First-principles data

At the PET-OMat-S (machine-learned potential) level, pyrochlore Sn2Bi2O7 [Fd-3m] ((001) in-plane biaxial strain of +1.5%) shows a V/N of 14.3 Å^3/atom.
According to r²SCAN, CuNaI2 [R-3m] has a V/N of 27.9 Å^3/atom.
According to MACE-MPA-0 (machine-learned potential), hexagonal close-packed Mo has a V/N of 16.2 Å^3/atom. Experimentally, Mo (Im-3m) has a volume of 15.58 Å³/atom (diffraction).
According to PBE, CuAl3 [Cmmm] has a V/N of 15.2 Å^3/atom.
At the PBE level, Re3W [P4/mmm] shows a V/N of 15.3 Å^3/atom.
According to PBEsol, AgTlI2 [P4/mmm] has a V/N of 30.2 Å^3/atom. Experiment gives AgTlI2 (I4/mcm) a volume of 33.30 Å³/atom (diffraction).
According to PBE, TiAl3-type Pt3V (remark: not the ground state) has a V/N of 14.9 Å^3/atom. In experiments on it, the volume is 14.58 Å³/atom (diffraction).
At the optB88-vdW level, NbWS2Se2 [P-6m2] (-1% biaxial strain in the (0001) plane) shows a V/N of 20.1 Å^3/atom.
At the EAM (force field) level, CuAg2Co [P-6m2] shows a V/N of 14.6 Å^3/atom.
According to r²SCAN, SnTiBa2O6 [P4/mmm] ((100) in-plane biaxial strain of -2.4%) has a V/N of 13.0 Å^3/atom.
At the MS2 level, Cu2TeSe [P-6m2] (-1% biaxial strain in the (0001) plane) shows a V/N of 17.9 Å^3/atom.
According to PBEsol, SrCdAsF [P4/nmm] has a V/N of 20.5 Å^3/atom.
At the MACE-MPA-0 (machine-learned potential) level, ScOH [Fddd] shows a V/N of 11.2 Å^3/atom.
According to PET-OMat-S (machine-learned potential), Zn2CdO3 [Cm] (under uniaxial strain of +1% in the [010] direction) has a V/N of 13.9 Å^3/atom.
At the r²SCAN+D3(BJ) level, MoNbSe3Te [P3m1] ((0001) in-plane biaxial strain of +1%) shows a V/N of 22.8 Å^3/atom.
At the PW91 level, ordered Si0.5Sn0.5 [Cm] shows a V/N of 28.2 Å^3/atom.
According to WC, Na2InCl3 [P-3m1] has a V/N of 25.0 Å^3/atom.
At the MACE-MPA-0 (machine-learned potential) level, BiCaI [Fmmm] (at 4 GPa) (remark: doubtful: it relaxed to a cell whose proportions differ from the given one's by over 8%) shows a V/N of 31.3 Å^3/atom.
According to SevenNet-0 (machine-learned potential), monoclinic Cu2GeS3 [Cc] has a V/N of 18.8 Å^3/atom.
At the SevenNet-0 (machine-learned potential) level, InAu4Sb [F-43m] (at 2 GPa) shows a V/N of 20.9 Å^3/atom.
According to PET-OMAD-S (machine-learned potential), SnGeSi [Cm] has a V/N of 25.3 Å^3/atom.
At the PET-OMAD-S (machine-learned potential) level, Al2LuLaO6 [P4/mmm] shows a V/N of 10.4 Å^3/atom.
According to PBEsol, Ge2Sb2Te5 [Cm] ((001) in-plane biaxial strain of +1%) has a V/N of 30.2 Å^3/atom.
According to SevenNet-l3i5 (machine-learned potential), AgNi2Sn [Fm-3m] has a V/N of 14.9 Å^3/atom.
At the PBEsol level, MoTiN2 [P-6m2] ((10-10) in-plane biaxial strain of -1%) shows a V/N of 9.5 Å^3/atom.
At the PBEsol level, Sn8AgPd [C222] shows a V/N of 24.2 Å^3/atom.
According to PBEsol, 24R-SiC has a V/N of 10.4 Å^3/atom. When it is measured, the volume is 10.37 Å³/atom (24-layer polytype, diffraction).
According to r²SCAN, SnCd3Sc2O8 [Cm] (under uniaxial strain of +3% in the [001] direction) has a V/N of 14.1 Å^3/atom.
According to MACE-MPA-0 (machine-learned potential), PbGe [I-4m2] has a V/N of 26.2 Å^3/atom.
At the MACE-MPA-0 (machine-learned potential) level, ordered Sc0.6In0.4N [C2/m] shows a V/N of 12.0 Å^3/atom.
According to PBEsol, α-LiAlO2 [R-3m] has a V/N of 8.0 Å^3/atom. Measurements on LiAlO2 (P41212) find a volume of 10.52 Å³/atom (diffraction).
At the GFN1-xTB (tight binding) level, zinc-blende Sn0.5Ge0.5 (at 4.5 GPa) shows a V/N of 26.6 Å^3/atom.